formula	space group	system	theory	remark	result	experiment
As₂BiY₃	P3̄m1, No. 164	(0001)-plane biaxial strain: +0.8%	r2SCAN	-	density of states within about 0.2 eV of the Fermi energy 0.148 states/eV per atom; energy relative to the unstrained structure 1.369 meV/atom; average in-plane stress (tensile positive) 1.019 GPa	-
CaF₆K₂Zn	Fm3̄m, No. 225	-	PBEsol	doubtful	hole eff. mass (directional harmonic avg.) 1.928 m₀	-
AsGa₂InN₂	Imm2, No. 44	+1.5% biaxial strain parallel to (001), zero out-of-plane strain	HSE06	-	calculated band-gap energy 0.00 eV	-
AgAl₂CuTe₄	I4̄2m, No. 121	-	HSE06	-	calculated band-gap energy 1.49 eV	-
Pb₆S₃SeTe₂	C2/m, No. 12	under +5.4% shear between [010] and [100]	PBEsol	without LO-TO splitting	highest Γ-point phonon frequency 204 cm^-1	-
NaLuTe2	R-3m	on the lattice of NaLaTe2	OFR2	-	calculated lowest direct band-gap energy E_dir 2.360 eV	-
MgAgGaSe3	Cm	-	HISS	-	calculated lowest direct band-gap energy E_dir 1.722 eV	-
YSO	Cmce	-	PBEsol	without LO-TO splitting	highest Γ-point phonon frequency 569 cm^-1	-
GaIrMgTi	F4̄3m, No. 216	-	PBEsol	-	average electron effective mass 0.89 m₀	-
Sc6Ga2C	Fm-3m	-	PET-OMAD-S (machine-learned potential)	-	G_VRH 53.43 GPa; aggregate Young's modulus Y (VRH) 129.3 GPa; elastic modulus C11 132.7 GPa; elastic modulus C12 44.92 GPa; elastic modulus C44 60.92 GPa; VRH Poisson's ratio 0.210	-
Hf₃Rh₂Zr	P4/mmm, No. 123	-	vdW-DF2	-	heat of formation -0.60 eV/atom	-
AsOsPd	F4̄3m, No. 216	-	SOGGA	-	volume 15.6 A^3/atom	-
GeLaNO₂	Imma, No. 74	-	PBEsol	-	Debye temperature from elastic constants 531.4 K	-
BaZn	R3̄m, No. 166	-	r2SCAN	-	volume 40.4 A^3/atom	-
NaAg2ScCl6	R-3	-2% uniaxial strain along [1-100]	HSE06	doubtful: the cell may not be fully relaxed	calculated lowest direct band-gap energy E_dir 4.760 eV; energy relative to the unstrained structure 0.769 meV/atom	-
Ga₃InN₄	R3m, No. 160	-	PBEsol0	-	calculated band-gap energy 2.50 eV	Ga3InN4 (alloy, P63mc): band gap 2.55 eV (film, 105 nm, 295 K, optical transmission)
AuHRb₂	R3̄m, No. 166	-	HSE06	-	volume 35.8 A^3/atom	-
rhombohedral diantimony tritelluride	R3̄m, No. 166	under +2.4% shear between [11̄00] and [112̄0]	r2SCAN+D3(BJ)	without LO-TO splitting	highest Γ-point phonon frequency 173 cm^-1	unstrained Sb2Te3 (rhombohedral, R-3m): highest zone-centre phonon 165 cm⁻¹ (Raman spectroscopy)
Ti4AuSiN2	P-6m2	-	PBEsol	-	density of states within about 0.2 eV of the Fermi energy 0.438 states/eV per atom; G_VRH 94.19 GPa; aggregate Young's modulus Y (VRH) 243.4 GPa; elastic modulus C11 298.2 GPa; elastic modulus C12 125.9 GPa; elastic modulus C13 143.8 GPa	-
CCuNb₂S₂	P3m1, No. 156	-	HSE06	-	volume 14.6 A^3/atom	-
lithium hexafluorobismuthate (LiBiF₆)	P312, No. 149	-	RPA@r2SCAN	doubtful: it includes the strain energy of another functional's geometry	heat of formation -2.20 eV/atom	-
NiCu2	P-3m1	+0.75% uniaxial strain along [11-20]	HSE06	-	lowest zone-center optical phonon frequency (negative if imaginary) 99.38 cm^-1	-
C₄Cr₂MoSi	P3m1, No. 156	at the lattice parameters of Ti₂SiMoC₄	r2SCAN	-	nearest-neighbor distance averaged over all atoms 1.985 Å; average of the 4 shortest interatomic distances from the Cr site 2.007 Å	-
Ag₂I₄Te	I4/m, No. 87	+1.6% biaxial strain parallel to (100), zero out-of-plane strain	r2SCAN	-	calculated band-gap energy 1.75 eV	-